## monoclinic C₂H₃N (methyl cyanide) (P2₁/c)
r²SCAN+D3(BJ) results
average volume per atom: 9.7 Å³/atom
measured: volume = 11.06 Å³/atom (201 K, diffraction)